With SevenNet-0 (machine-learned potential), we obtain for SnTi₂NbO₈ (space group No. 44) a V/N of 11.6 Å^3/atom.

With PET-OMat-S (machine-learned potential), we obtain for Ta2CrN3 (space group P-62m) (at 9 GPa) a V/N of 10.5 Å^3/atom.

In experiments on unstrained SiO2 (P3121), the volume is 12.58 Å³/atom (diffraction). Calculations on alpha-quartz silica (-2.4% biaxial strain in the (0001) plane) with DFT-PBEsol yield a V/N of 12.3 Å^3/atom.

Calculations on hexagonal sodium bismuthide (space group No. 194) with DFT-PBEsol yield a V/N of 30.6 Å^3/atom.

Calculations on Cr₂Ca₂O₅ (space group No. 55) (-2% biaxial strain in the (001) plane) with DFT-PBEsol (remark: not the ground state) yield a V/N of 11.1 Å^3/atom.

Calculations on cesium thallium trichloride (space group No. 225) with DFT-PBEsol yield a V/N of 33.5 Å^3/atom.

Calculations on ordered W₀.₂₅Mo₀.₇₅Te₂ (space group No. 44) (-2.25% uniaxial strain along [100]) with rev-vdW-DF2 yield a V/N of 25.0 Å^3/atom.

With SevenNet-l3i5 (machine-learned potential), we obtain for Pb₂Ru (space group No. 136) a V/N of 26.3 Å^3/atom.

Calculations on Zn₆Cd₂S₇Se (space group No. 156) (-0.8% biaxial strain in the (0001) plane) with Stillinger-Weber (force field) yield a V/N of 21.1 Å^3/atom.

Calculations on AlBNP (space group No. 187) with PET-OMAD-S+D3(BJ) (machine-learned potential) yield a V/N of 13.8 Å^3/atom.

Calculations on Sn2Ge2Se3Te (space group P4/mmm) (at 2 GPa) with DFT-r2SCAN yield a V/N of 25.2 Å^3/atom.

Calculations on 2H-tungsten ditelluride with optB86b-vdW yield a V/N of 25.4 Å^3/atom.

When ZnBa2Sb2 (Ibam) is measured, the volume is 35.37 Å³/atom (200 K, diffraction). Calculations on ZnBa₂Sb₂ (space group No. 72) with DFT-PBEsol yield a V/N of 34.6 Å^3/atom.

With PBE+D3(BJ), we obtain for AgInF₂Cl₂ (space group No. 99) (at 1 GPa) a V/N of 17.5 Å^3/atom.

In the lab, unstrained NbC (Fm-3m) shows a volume of 11.16 Å³/atom (diffraction). With SevenNet-0 (machine-learned potential), we obtain for rock-salt NbC (space group Fm-3m) (+1.6% biaxial strain in the (001) plane) a V/N of 11.7 Å^3/atom.

With revTPSS, we obtain for NbWMo2 (space group P2/m) a V/N of 16.0 Å^3/atom.

With GFN1-xTB (tight binding), we obtain for NiCo₃RuSi₁₀ (space group No. 44) (+3% biaxial strain in the (001) plane) a V/N of 14.7 Å^3/atom.

Calculations on CdAg₂Sc (space group No. 225) with WC yield a V/N of 18.4 Å^3/atom.

Calculations on ordered Ge₁.₅Si₁.₅N₄ (space group No. 5) (+1.2% uniaxial strain along [100]) with PET-OMat-S (machine-learned potential) yield a V/N of 10.7 Å^3/atom.

With DFT-r2SCAN, we obtain for lanthanum yttrium oxide (space group No. 156) a V/N of 15.0 Å^3/atom.

With DFT-r2SCAN, we obtain for zinc metastannate (space group No. 62) a V/N of 11.1 Å^3/atom.

With rev-vdW-DF2, we obtain for MoTiSTe₃ (space group No. 156) a V/N of 24.3 Å^3/atom.

With MACE-MPA-0+D3(BJ) (machine-learned potential), we obtain for Al₂GaBN₄ (space group No. 187) (at 4 GPa) a V/N of 10.3 Å^3/atom.

In experiments on unstrained MnLi2O3 (C2/m), the volume is 8.24 Å³/atom (diffraction). Calculations on monoclinic MnLi₂O₃ (+1.6% uniaxial strain along [010]) with DFT (LDA) yield a V/N of 7.9 Å^3/atom.

Calculations on InGaN2 (space group P3m1) with PW91 yield a V/N of 13.8 Å^3/atom.

With MACE-MPA-0 (machine-learned potential), we obtain for MnSnBi (space group Fmmm) (-1.5% biaxial strain in the (010) plane) a V/N of 21.8 Å^3/atom.

Calculations on Ni₂Fe (space group No. 65) with DFT-PBE yield a V/N of 11.2 Å^3/atom.

With PET-MAD-S 1.6 (machine-learned potential), we obtain for Ti₄CN₃ (space group No. 47) (-3% biaxial strain in the (010) plane) a V/N of 9.2 Å^3/atom.

In the lab, unstrained GaP (F-43m) shows a volume of 20.24 Å³/atom (diffraction). With MACE-MPA-0+D3(BJ) (machine-learned potential), we obtain for gallium phosphide (space group No. 166) (+1% biaxial strain in the (11-20) plane) a V/N of 20.3 Å^3/atom.

With RPBE, we obtain for ordered Ga₀.₅Al₀.₅Sb (space group No. 115) (-2% biaxial strain in the (001) plane) a V/N of 30.6 Å^3/atom.

In experiments on BN (F-43m), the volume is 5.91 Å³/atom (diffraction). With PW91, we obtain for w-BN (space group P63mc) a V/N of 6.0 Å^3/atom.

Calculations on Ni₂HfSrSb₂ (space group No. 160) (+1% uniaxial strain along [1-100]) with SevenNet-0 (machine-learned potential) yield a V/N of 23.1 Å^3/atom.